DFT results

We ran DFT-PBE on YInN₂ (space group No. 139) and found that its mean electron effective mass is 0.13 m_e. We ran rev-vdW-DF2 on Ge₂ScSbTe₅ (space group No. 8) (remark: doubtful: the gap is so narrow that the bands may be inverted) and found that its mean electron effective mass is 0.08 m_e. We ran DFT-PBEsol on WMo (space group Amm2) (+0.75% uniaxial strain along [010]) and found that its density of states within about 0.2 eV of the Fermi level is 0.537 states/eV per atom, its energy relative to the unstrained cell is 1.070 meV/atom and its uniaxial stress, positive in tension is 3.083 GPa. We ran revPBE on PbAl₂Te₄ (space group No. 97) and found that its hole mass (harmonic mean over directions) is 0.588 m_e. When IrNiSi (space group No. 216) is calculated with DFT-r2SCAN, the volume is 13.9 Å³/atom. We ran DFT (LDA) on TaWSe₄ (space group No. 187) ((0001) biaxial strain, ε = +0.5%) and found that its theoretical band gap is 0.00 eV. When Fe2S3O12 (space group R-3) is calculated with DFT-PBEsol, the volume is 13.0 Å³/atom. In experiments on it, the volume is 12.75 Å³/atom (diffraction). When fluorite-type silicon dioxide (space group No. 225) is calculated with DFT-PBEsol, the energy relative to the P212121 structure is 1121 meV/atom. We ran LAK on Sn₃SiTe₈ (space group No. 164) (remark: doubtful: it includes the strain energy of another functional's geometry) and found that its formation energy is 0.13 eV/atom. When silicon is calculated with DFT-PBEsol, the volume is 20.0 Å³/atom. As measured, it has a volume of 20.02 Å³/atom (298 K, diffraction). When simple cubic bismuth is calculated with revPBE+D3, the volume is 34.2 Å³/atom. Measurements on Bi (R-3m) find a volume of 34.99 Å³/atom (4 K, diffraction). We ran PBE0@PBE on Zr₇As₄O₈ (space group No. 2) and found that its theoretical band gap is 1.63 eV. We ran DFT-PBEsol on CrTiHfN₃ (space group No. 156) and found that its lattice constant a is 3.065 Å, its lattice constant c is 7.149 Å, its density is 9.149 g/cm³, its mean distance to the nearest neighbour is 2.109 Å, its shortest distance from Cr to its first shell of neighbours is 2.050 Å and its longest distance from Cr to its first shell of neighbours is 2.099 Å. We ran DFT-r2SCAN on Li2Sr6SbAsO12 (space group R-3) (-1.6% biaxial strain in the (11-20) plane) and found that its lattice constant c is 10.89 Å, its density is 5.285 g/cm³, its mean distance to the nearest neighbour is 2.080 Å, its shortest distance from As to its first shell of neighbours is 1.861 Å, its longest distance from As to its first shell of neighbours is 1.871 Å and its strain normal to the (11-20) plane is 1.012 %. We ran PET-OMAD-S (machine-learned potential) on Ti₃Nb (space group No. 38) and found that its volume is 16.8 Å³/atom. When YTlTe₂ (space group No. 140) is calculated with DFT-PBEsol, the density is 7.043 g/cm³, the mean distance to the nearest neighbour is 3.116 Å, the lattice constant a is 8.156 Å, the lattice constant c is 7.776 Å and the mean distance from the Y site to its 4 nearest neighbours is 2.977 Å. When YTlTe2 (α-NaFeO2 type, R-3m) is measured, the density is 6.49 g/cm³ (X-ray density). We ran DFT-PBEsol on rock-salt silicon carbide and found that its volume is 8.3 Å³/atom. Experimentally, SiC (R3m) has a volume of 10.33 Å³/atom (diffraction). We ran DFT-PBE on tetragonal tantalum metal (space group No. 136) ((001) biaxial strain, ε = -0.5%) and found that its volume is 18.6 Å³/atom. Experimentally, unstrained Ta (P-421m) has a volume of 18.34 Å³/atom (diffraction). When VMoN₂ (space group No. 123) is calculated with AM05, the volume is 9.3 Å³/atom. When Mn₂Fe₃Pt₃ (space group No. 25) (cell parameters taken from Mn₂Fe₃Co₃) is calculated with DFT (LDA), the density of states within about 0.2 eV of the Fermi level is 1.089 states/eV per atom and the largest spin moment on one atom is 0.000 μB. When HfSi₇C₈ (space group No. 156) is calculated with DFT-PBEsol, the theoretical band gap is 0.86 eV. When 6R-PbI2 (space group R-3m) is calculated with rev-vdW-DF2, the lattice constant a is 4.566 Å, the lattice constant c is 21.29 Å, the density is 5.976 g/cm³ and the mean distance to the nearest neighbour is 3.250 Å. Experimentally, PbI2 (R-3m) has a = 4.557, c = 20.937 Å (diffraction). Experimentally, PbI2 (hexagonal, layered, P-3m1) has a density of 6.2 g/cm³. When TiTaAl₂ (space group No. 47) (at 1.5 GPa) is calculated with r²SCAN+rVV10, the volume is 16.0 Å³/atom. We ran DFT-PBE on HfTaC₂ (space group No. 166) ((0001) biaxial strain, ε = -0.5%) and found that its lattice constant a is 3.207 Å, its lattice constant c is 31.67 Å, its density is 13.54 g/cm³, its mean distance to the nearest neighbour is 2.263 Å, its shortest distance from Hf to its first shell of neighbours is 2.290 Å and its longest distance from Hf to its first shell of neighbours is 2.312 Å. Experiment gives unstrained Ta0.5Hf0.5C (alloy, rock salt, Fm-3m) a density of 13.6 g/cm³ (X-ray diffraction). When LaFeO₂S (space group No. 123) is calculated with DFT-PBE, the density of states within about 0.2 eV of the Fermi level is 0.574 states/eV per atom, the spin polarisation near the Fermi level is -58.17 % and the largest spin moment on one atom is 2.779 μB. When MoCoB (space group No. 62) ((010) biaxial strain, ε = -1%) is calculated with DFT-PBE, the density of states within about 0.4 eV of the Fermi level is 0.550 states/eV per atom, the energy relative to the unstrained cell is 3.156 meV/atom and the mean in-plane stress, positive in tension is -5.013 GPa. When Ga₂AlP₃ (space group No. 44) is calculated with GFN1-xTB (tight binding), the shear modulus (Hill average) is 38.19 GPa and the Young's modulus (Hill average) is 96.80 GPa. When InAlPSb (space group P-4m2) (-3% uniaxial strain along [100]) is calculated with SevenNet-l3i5 (machine-learned potential), the volume is 27.8 Å³/atom. When Li₂CuW₂O₈ (space group No. 2) ([100] axis strained uniaxially by +1.5%) is calculated with revPBE, the mean electron effective mass is 1.26 m_e. We ran DFT (LDA) on LaLuAl₂O₆ (space group No. 155) and found that its theoretical band gap is 4.83 eV. When YScAlN₃ (space group No. 156) is calculated with DFT (LDA) (remark: doubtful: it includes the strain energy of another functional's geometry), the formation energy is -1.86 eV/atom. We ran HSE06@PBE on InAl₂P₃ (space group No. 44) (cell parameters taken from InAl₂As₃) and found that its theoretical smallest direct gap is 1.908 eV.